First-principles data

Al3Ga2PAs4 in Imm2 (P = 2 GPa) was studied in GGA-PBEsol, where its volume equals 21.7 Å³/atom.
Within rSCAN, LiAgTa2O6 in R3 is found to have a volume of 11.5 Å³/atom.
Within GGA-PBEsol, PbHg4Se2Te3 in R3m is found to have a volume of 34.1 Å³/atom.
Within GGA-PBEsol, Mg7Ga in Fm-3m is found to have a volume of 21.5 Å³/atom.
Within rev-vdW-DF2, Mo2AuC in R3m is found to have a volume of 13.8 Å³/atom.
ZnHg3Te4 in Amm2 was studied in HISS, where its volume equals 34.9 Å³/atom.
Within HSE, RbCd4P2Bi in R-3m is found to have a volume of 28.4 Å³/atom.
In experiments on WO2 (P21/c), the volume is 11.09 Å³/atom (diffraction). WO2 in R3m was studied in rVV10, where its volume equals 11.7 Å³/atom.
Within GGA-PBEsol, ZrGeSb in P4/nmm is found to have a volume of 20.6 Å³/atom.
In5AlN6 in P3m1 was studied in HSE, where its volume equals 14.6 Å³/atom.
When Cu3Sn (Cmcm) is measured, the volume is 14.29 Å³/atom (293 K, diffraction). Cu3Sn in Pm-3m was studied in GGA-PBEsol, where its volume equals 13.9 Å³/atom.
AlTaW4 in Cmmm was studied in MS-B86bl, where its volume equals 16.0 Å³/atom.
Within SOGGA, Cu2GeS3 in Imm2 is found to have a volume of 17.7 Å³/atom.
Within GGA-PBEsol, CaAlGa2 in Cmcm is found to have a volume of 19.7 Å³/atom.
Within PET-MAD-S 1.6 (machine-learned potential), In7As2P5 in R3m is found to have a volume of 26.5 Å³/atom.
MoAlC in P4/nmm was studied in TM, where its volume equals 12.5 Å³/atom.
Within rVV10, Ti2MoS5Se in Cm is found to have a volume of 19.5 Å³/atom.
Ti5Ru3 in P4/mmm was studied in MACE-MPA-0 (machine-learned potential), where its volume equals 15.0 Å³/atom.
As measured, SrSnO3 (Pnma) has a volume of 13.13 Å³/atom (diffraction). strontium tin oxide (SrSnO3) in Cmcm was studied in PET-OMAD-S (machine-learned potential), where its volume equals 13.2 Å³/atom.
Within MS0, Cu2In in C2/c is found to have a volume of 14.5 Å³/atom.
Within r2SCAN+D3(BJ), NaO2Cl in C2/c (ε_[001] = +1%, uniaxial) is found to have a volume of 14.3 Å³/atom.
Sr2HfZrP4 in P2/m was studied in BEEF-vdW, where its volume equals 23.0 Å³/atom.
Within GGA-PBEsol, La2Ni3Ge in P-6m2 (ε_biax = +0.5% in the (0001) plane) is found to have a volume of 19.5 Å³/atom.
Within SevenNet-l3i5 (machine-learned potential), Ag4Al in Immm is found to have a volume of 17.4 Å³/atom.